DFT results

We ran r2SCAN+U on cubic cobalt iron oxide CoFe5O8 (space group F-43m) and found that its crystallographic density Dx is 5.09 g/cc and its decomposition energy (negative if stable) is 13 meV atom⁻¹.
We ran r2SCAN+rVV10 on hexagonal Ca3Cu3AsP2 (space group P63/mmc) and found that its volume per atom is 18.6 Å3/atom.
When tetragonal Ta-Mo-Au compound Ta5MoAu2 (space group P-4m2) is calculated with r2SCAN+rVV10, the magnetization M is 0.00 μ_B/atom.
When Tl2SeBr6 (space group I4/m) is calculated with HSE06, the theoretical energy gap is 2.31 eV.
When Ba3HgCd5P6 (space group P31m) is calculated with r2SCAN, the ion-clamped dielectric constant (r²SCAN) is 11.02.
When orthorhombic sodium silver oxide NaAg3O2 (space group Ibam) is calculated with HSE06, the magnetization M is 0.00 μ_B/atom.
When orthorhombic titanium tantalum molybdenum boride Ti3Ta2MoB4 (space group Amm2) is calculated with r2SCAN, the ΔHf is -0.71 eV atom⁻¹.
We ran r2SCAN on tetragonal La-Sc-Al compound LaScAl2 (space group P4/mmm) and found that its ΔHf is -0.42 eV atom⁻¹.
We ran r2SCAN on Mn9Pd10Pb (space group P4/m) and found that its crystallographic density Dx is 9.60 g/cc, its decomposition energy (negative if stable) is 53 meV atom⁻¹, its E_coh is 4.11 eV atom⁻¹ and its Fermi-level density of states is 0.35 per eV per atom.
We ran r2SCAN on triclinic BaMn2(PO4)2 (space group P1) and found that its crystallographic density Dx is 3.68 g/cc and its E_coh is 5.52 eV atom⁻¹.
When spinel zinc aluminum selenide is calculated with HSE06+D3, the theoretical energy gap is 2.53 eV. Experimentally, ZnAl2Se4 (I-4) has a band gap of 3.52 eV (at 13 K, by optical spectroscopy, on a single crystal).
We ran r2SCAN on orthorhombic thulium palladium silicide TmPd2Si (space group Pnma) and found that its ΔHf is -1.03 eV atom⁻¹.
When monoclinic radium strontium zirconium oxide RaSrZrO4 (space group C2/m) is calculated with r2SCAN, the ΔHf is -3.30 eV atom⁻¹.
We ran r2SCAN on CsBaF3 (space group P63/mmc) and found that its magnetization M is 0.00 μ_B/atom.
We ran RPBE against the same mixture on orthorhombic cesium rubidium calcium fluoride Cs2RbCaF5 (space group Pmm2) (compare: mixture) and found that its RPBE energy relative to the mixture of competing phases is 13 meV atom⁻¹.
When orthorhombic potassium cobalt iron oxide K2CoFe2O6 (space group C222) is calculated with r2SCAN linear response, mean field, the molecular-field Néel point from a linear-response calculation is 2012 K.
We ran r2SCAN on monoclinic cobaltous iodate (Co(IO3)2) (space group P21) and found that its crystallographic density Dx is 5.12 g/cc, its decomposition energy (negative if stable) is 17 meV atom⁻¹ and its E_coh is 3.22 eV atom⁻¹. Experimentally, Co(IO3)2 (phase not stated) has a density of 4.931 g/cm³ (298 K).
When Fe2O3 (space group R3m) is calculated with r2SCAN+U, the volume per atom is 10.8 Å3/atom. As measured, Fe2O3 (R-3c) has a volume of 10.06 Å³/atom (diffraction).
We ran r2SCAN+rVV10 on tetragonal thallium indium aluminum telluride TlInAl2Te4 (space group I422) and found that its crystallographic density Dx is 5.99 g/cc and its E_coh is 3.31 eV atom⁻¹.
When orthorhombic Be4PO2N3 (space group Cmc21) is calculated with r2SCAN, the crystallographic density Dx is 3.15 g/cc, the decomposition energy (negative if stable) is 13 meV atom⁻¹ and the E_coh is 5.74 eV atom⁻¹.
We ran PBEsol on MnNi3Be4 (space group I4/mmm) and found that its highest magnetic moment on any atom is 2.02 μ_B, its saturation magnetization is 0.33 T, its magnitude of the spin polarisation of the Fermi-level density of states is 57 % and its energy advantage of parallel spin alignment over the best alternative arrangement is 49 meV per magnetic atom.
We ran r2SCAN+U on rhombohedral nickelous oxide (NiO) (space group R3m) and found that its volume per atom is 9.2 Å3/atom. Experimentally, NiO (Fm-3m) has a volume of 9.12 Å³/atom (diffraction).
We ran DD-r2SCANH with spin-orbit coupling on orthorhombic lanthanum titanium sulfide La2TiS5 (space group Pba2) and found that its theoretical energy gap is 0.93 eV.
When tetragonal lithium beryllium silicate (Li2BeSiO4) (space group I-4) is calculated with HSE06, the theoretical direct band gap is 8.47 eV.